Calculated properties

rVV10 run on WSSe (R3m), two-dimensional structure, 2L (remark: doubtful) finished: ionization potential = 4.4 eV
DFT-r2SCAN run on Ga3Al2As3P2 (Cm) (remark: doubtful: it includes the strain energy of another functional's geometry) finished: energy of mixing from Ga3Al2P5 and Ga3Al2As5 in the Cm structure = 9.084 meV/atom
DFT-r2SCAN run on MnRhP4 (manganese rhodium phosphide) (P2/m) finished: density of states within about 0.4 eV of the Fermi level = 0.249 states/eV per atom, spin polarisation near the Fermi level = -32.31 %, largest spin moment on one atom = 0.260 μB
DFT-PBEsol run on CaFe2PAs (I4mm) finished: lattice constant a = 3.856 Å, lattice constant c = 9.977 Å
DFT-PBEsol run on TiRu2NbO8 (titanium ruthenium niobium oxide) (Cmm2), neutral antisite Nb on the Ru sublattice (NbRu) (site 1 of 2), 24 atoms per supercell finished: density of states within about 0.4 eV of the Fermi level = 0.300 states/eV per atom
DFT-r2SCAN run on intermetallic Th2Al(101) slab (I4/mcm), 9.0 Å thick film finished: work function = 3.2 eV
DFT-PBE run on Ga3Se2S, sheet finished: lattice constant a = 3.761 Å, lattice constant b = 19.52 Å, mean distance to the nearest neighbour = 2.434 Å, height between the outermost atoms = 4.934 Å, mean distance from Ga to its 4 nearest neighbours = 2.463 Å
DFT-PBEsol run on monoclinic AlNbO4(001) slab, 6.2 Å thick film finished: mean distance to the nearest neighbour = 1.865 Å, distance between the film's outermost nuclei = 4.598 Å, shortest distance between two atoms = 1.786 Å
DFT-PBE run on MnP-type PtSi finished: density of states within about 0.4 eV of the Fermi level = 0.255 states/eV per atom
DFT-r2SCAN run on SnSi5C6 (P3m1), substitutional B on the C site (BC) (site 2 of 6), 1/24 substitution (remark: doubtful) finished: net spin moment of the cell = 0.250 μB, largest spin moment on one atom = 0.043 μB
DFT-PBEsol run on ScVTa2O8 (scandium vanadium tantalum oxide) (Imm2) (remark: doubtful) finished: density of states within about 0.4 eV of the Fermi level = 0.276 states/eV per atom, spin polarisation near the Fermi level = 99.19 %
HSE06@PBE run on Ge2SSe (P21/m), two-dimensional structure, 3L finished: ionization potential = 5.0 eV [experimental value: Ge2SSe (alloy, Pnma): ionisation energy 5.6 eV (XPS)]